Computed values

Crystal  Symmetry  experiment  Functional  E_f [eV/atom]
CuC5O2N2H3Br  Pmc21  -  r2SCAN+rVV10  -0.3
Zr4NbN5  I4/m  -  r2SCAN  -1.8
LaInBiSb  P21/m  -  r2SCAN+rVV10  -0.8
Zr7Ti2O9  P-62m  -  r2SCAN+U  -2.9
Be2VN3  Cmc21  -  r2SCAN  -1.1
Mg4PtCu  I422  -  r2SCAN  -0.4
Cs2GaO2  Ibam  -  r2SCAN  -1.5
perovskite FeTiO3  -  FeTiO3 (ilmenite, R-3): formation enthalpy = -1231.9 kJ/mol (298.15 K)  r2SCAN+U  -2.5
Sc2O3  R-3c  Sc2O3 (C-type, Ia-3): formation enthalpy = -1906 kJ/mol  r2SCAN  -3.8
ZnFeS2  P-4m2  -  r2SCAN  -0.7
BaLa2Si2O8  R-3  -  r2SCAN  -3.4
YSi3O  P-3m1  -  r2SCAN  -1.4
Hf27N26  Fm-3m  -  r2SCAN  -1.9
Pd3ThSe4  Pm-3n  -  r2SCAN  -0.9
ZrCu6Ga6  Immm  -  r2SCAN  -0.3
ScSb  F-43m  ScSb (Fm-3m): formation enthalpy = -224 kJ/mol, or -1.161 eV/atom (298 K, direct synthesis calorimetry)  r2SCAN+rVV10  -0.6
SbICl2  Pnma  -  HSE06+D3  -0.7
PtBe3Al2  R3m  -  r2SCAN  -0.2
BaCr2VO6  Cmcm  -  r2SCAN+U  -2.6
Li2BiSbO6  R3  -  r2SCAN  -1.6
LiCuIn2Te4  I-4  -  r2SCAN+rVV10  -0.5
ZrOS  Pnma  -  HSE06  -2.6
Ba9Pb16Zr6Ti2O25Se2S14  Fmm2  -  r2SCAN  -2.3
CsNaSb  C2/m  -  r2SCAN+rVV10  -0.5